MACE-MPA-0 (machine-learned potential) gives W substituting for Sc in ScNiZn4 (Pmma) (1 in 4) a substitution energy E_sub of 2.87 eV.
mBEEF predicts that Ta6CrAlC4 (P-6m2) has an electronic density of states near the Fermi level (within about 0.4 eV) of 0.317 states/eV per atom.
HSE predicts that an AlZnPtRu(110) slab (F-43m) (film 12.7 angstroms in thickness) has a vacuum work function of 4.81 eV.
rMS-RPBEl predicts that neutral nitrogen at an interstitial site in InPt3 (C2/m) (32-atom simulation cell) has an electronic density of states near the Fermi level (within about 0.4 eV) of 0.593 states/eV per atom.
SevenNet-0 (machine-learned potential) predicts that Co8MnAl3Ga4 (Pm-3m) has an enthalpy of formation of -0.39 eV atom⁻¹.
HSE gives antimony substituting for tellurium in Ga2Se2Te (I41md) (substitution level 1/6) a substitution energy E_sub of 1.32 eV.
r²SCAN gives V2BiAlO8 (P-1) a V/N of 11.4 A^3/atom.
PBEsol+D3(BJ) predicts that a neutral rubidium-site vacancy in Bi2Au3Na2Rb (R-3m) (vs. pure elements, 32 atoms/cell) (remark: doubtful: it includes the strain energy of another functional's geometry) has a formation energy of 2.41 eV.
DFT-LDA predicts that a neutral B interstitial in Ti2Ni3Cu3 (R32) (32-atom cell) has an electronic density of states near the Fermi level (within about 0.4 eV) of 0.466 states/eV per atom.
GGA-PBEsol gives a neutral Al-on-Sn antisite (4-fold site) in BaAl2Sn2 (P4/nmm) (30-atom cell) an electronic density of states near the Fermi level (within about 0.4 eV) of 0.376 states/eV per atom.
DFT-LDA gives Bi2Mn2Ba (I4/mmm) (remark: not the ground state) an electronic density of states near the Fermi level (within about 0.4 eV) of 0.870 states/eV per atom, a spin polarization around the Fermi energy of -45.65 % and a max. atomic spin moment ms of 4.021 μB. Experimentally, it has an ordered moment of 3.83 μB (ThCr2Si2-type, single crystal, for Mn, 4 K, single-crystal neutron diffraction).
AM05 predicts that neutral xenon at an interstitial site in CdRbGeAs2 (P-1) (vs. pure elements, 40 atoms/cell) (remark: doubtful: it includes the strain energy of another functional's geometry) has a formation energy of 2.66 eV.
HSE predicts that a neutral silicon antisite on the iridium site in NiIrGe2Si2 (R-3m) (vs. pure elements, 24 atoms/cell) (remark: doubtful: it includes the strain energy of another functional's geometry) has a formation energy of 2.42 eV.
HSE predicts that rhenium substituting for molybdenum in Al5Mo (C2/c) (substitution level 1/6) has an electronic density of states near the Fermi level (within about 0.4 eV) of 0.242 states/eV per atom.
vdW-DF3-opt1 predicts that Pd2HfSi2 (I4/mmm) has an electronic density of states near the Fermi level (within about 0.2 eV) of 0.493 states/eV per atom.
MS2 gives Be8Se5O3 (Cm) an optical absorption threshold at 10 per micron of 4.394 eV, an optical reflectivity at a wavelength of 589 nm of 17.80 %, a refractive index at 589 nm of 2.460, a k at 589 nm of 0.000, a refractive index at 193 nm of 3.121 and a k at 193 nm of 1.342.
HSE gives a Ni5Ir(010) slab (Amm2) (film 3.8 angstroms in thickness) (remark: doubtful: the k-mesh, or the interpolation on it, may be too coarse) a vacuum work function of 4.29 eV.
vdW-DF-cx gives BiBaK2H (P2/m) a calculated maximum gap around the Fermi energy of 0.432 eV and a calculated gap between the highest occupied and lowest unoccupied levels of 0.432 eV.
PET-OMAD-S (machine-learned potential) predicts that lead substituting for zirconium in rocksalt ZrC (substitution level 1/16) has a substitution energy E_sub of 7.09 eV.
AM05 gives Al4Pd3AgMg2 (P1) (remark: doubtful: it includes the strain energy of another functional's geometry) an enthalpy of mixing ΔH_mix from the C2/m end members MgAg2Al2 and MgPd2Al2 of -7.311 meV/atom.
GGA-PBEsol predicts that a UGeO4(001) slab (I41/a) (film 11.0 angstroms in thickness) has a magnetic moment of 0.33 Bohr magnetons per atom.
r2SCAN+SOC predicts that zinc substituting for platinum in SnPtTi6 (Pm-3) (substitution level 1/4) has an electronic density of states near the Fermi level (within about 0.4 eV) of 1.031 states/eV per atom.
r2SCAN+SOC gives a neutral carbon-site vacancy (next to 1 Ta and 5 Ti) in Ta3Ti5C4 (Cm) (24-atom simulation cell) an electronic density of states near the Fermi level (within about 0.4 eV) of 0.684 states/eV per atom.
r²SCAN predicts that the (101) surface of CaPd4Sn2 (I4/mcm) (5.8 Å film) has a vacuum work function of 4.14 eV.
HSE gives a NiAs-type CoSb(11-20) slab (film 7.6 angstroms in thickness) an electronic density of states near the Fermi level (within about 0.4 eV) of 0.527 states/eV per atom.
GGA-PBEsol predicts that a neutral nitrogen-site vacancy (next to 2 Mo and 4 Ti) in Mo2Ti2N3 (I4/mmm) (vs. pure elements, 35 atoms/cell) has a formation energy of 2.77 eV.
r²SCAN predicts that a neutral oxygen-site vacancy (next to 1 Ca, 1 Mn and 1 W) in double perovskite WMnCa2O6 (40-atom simulation cell) (remark: not the ground state; doubtful) has a cell spin magnetic moment of 18 μB.
GGA-PBEsol gives the (10-10) surface of Ti3Ir2Zn3 (P-62m) (12.0 Å film) a vacuum work function of 4.18 eV.
HSE gives phosphorus substituting for nitrogen (site 2 of 6) in InSc3Y2N6 (P3m1) (substitution level 1/18) a calculated maximum gap around the Fermi energy of 1.109 eV and a calculated gap between the highest occupied and lowest unoccupied levels of 1.109 eV.
SevenNet-0 (machine-learned potential) predicts that Y4Sc3GaC4O4 (Pm) has a transverse wave speed cT in a polycrystalline solid of 3.490 km s⁻¹ and an elastic Debye temperature θD of 468.1 K.
DFT-LDA predicts that ZnPdSrGe2 (I-4m2) (remark: doubtful: it includes the strain energy of another functional's geometry) has an enthalpy of formation of -0.60 eV atom⁻¹.
r²SCAN predicts that a (10-10) film of TaW6 (about 10 Å thick ({541} on the underlying cubic axes), with Mo for the outermost W) has a vacuum work function of 4.44 eV.